ordered PdGe0.5Si0.5 [No. 11], +2.25% uniaxial strain along [010] / PBE / lattice constant a: 5.688 Å / lattice constant b: 3.582 Å / lattice constant c: 6.240 Å / density: 8.191 g/cm³ / mean distance to the nearest neighbour: 2.475 Å / shortest distance from Pd to its first shell of neighbours: 2.439 Å
Co10In3Ga2Si [Pm] / PBE / lattice constant a: 5.138 Å / lattice constant b: 4.096 Å / lattice constant c: 10.10 Å / β of the conventional cell: 103.1 °
Zn4S3Te [Cm] / r2SCAN / lattice constant a: 14.60 Å / lattice constant b: 3.944 Å / lattice constant c: 6.799 Å / density: 4.649 g/cm³ / mean distance to the nearest neighbour: 2.376 Å / β of the conventional cell: 117.7 °
WMoSe4 [Pmma] / PBE+D3(BJ) / lattice constant a: 12.74 Å / lattice constant b: 3.277 Å / lattice constant c: 5.677 Å / density: 8.346 g/cm³ / mean distance to the nearest neighbour: 2.529 Å / shortest distance from W to its first shell of neighbours: 2.527 Å
TiWSi4 [No. 38], +0.8% biaxial strain in the (001) plane / PBE / lattice constant a: 3.925 Å / lattice constant b: 3.408 Å / lattice constant c: 12.83 Å / density: 6.656 g/cm³ / mean distance to the nearest neighbour: 2.581 Å / shortest distance from Ti to its first shell of neighbours: 2.652 Å
Ti2V2Si3Ge [Pmm2] / PBEsol / lattice constant a: 3.463 Å / lattice constant b: 4.276 Å / lattice constant c: 7.410 Å / density: 5.364 g/cm³ / mean distance to the nearest neighbour: 2.499 Å / shortest distance from Ti to its first shell of neighbours: 2.536 Å
Ge2ScGaS5 [P3m1], at 8 GPa / rev-vdW-DF2 / lattice constant a: 3.597 Å / lattice constant c: 14.28 Å / density: 4.360 g/cm³ / mean distance to the nearest neighbour: 2.489 Å / shortest distance from Sc to its first shell of neighbours: 2.442 Å / longest distance from Sc to its first shell of neighbours: 2.636 Å
barium monoferrite (BaFe2S4) [No. 87], +2.4% biaxial strain in the (001) plane / r2SCAN / lattice constant a: 7.925 Å / lattice constant c: 5.318 Å / density: 3.751 g/cm³ / mean distance to the nearest neighbour: 2.384 Å / shortest distance from Ba to its first shell of neighbours: 3.356 Å / longest distance from Ba to its first shell of neighbours: 4.180 Å [measured: unstrained BaFe2S4 (β, I4/m): a = 7.678, c = 5.292 Å]
monoclinic Cr3Te4 / PBE / lattice constant a: 14.11 Å / lattice constant b: 4.000 Å / lattice constant c: 6.971 Å / density: 6.387 g/cm³ / mean distance to the nearest neighbour: 2.753 Å / β of the conventional cell: 118.2 ° [measured: a = 13.985, b = 3.934, c = 6.866 Å (monoclinic NiAs-derived, ordered Cr vacancies, ceramic, 300 K, powder XRD, on the paper's own axes)]
strontium orthoplumbate [No. 55] / PBEsol / lattice constant a: 6.151 Å / lattice constant b: 10.09 Å / lattice constant c: 3.508 Å / density: 6.812 g/cm³ / mean distance to the nearest neighbour: 2.285 Å / shortest distance from Pb to its first shell of neighbours: 2.128 Å [measured: a = 6.159, b = 10.078, c = 3.502 Å (orthorhombic Pbam, single crystal, single-crystal X-ray diffraction, on the paper's own axes)]
In2Al8P5Sb5 [No. 8], +4.5% uniaxial strain along [010] / r2SCAN / lattice constant a: 21.68 Å / lattice constant b: 4.348 Å / lattice constant c: 11.49 Å / density: 3.845 g/cm³ / mean distance to the nearest neighbour: 2.477 Å / shortest distance from In to its first shell of neighbours: 2.568 Å
SmLa [R-3m] / PBE / lattice constant a: 3.732 Å / lattice constant c: 18.45 Å / density: 6.477 g/cm³ / mean distance to the nearest neighbour: 3.732 Å / shortest distance from Sm to its first shell of neighbours: 3.732 Å / longest distance from Sm to its first shell of neighbours: 3.755 Å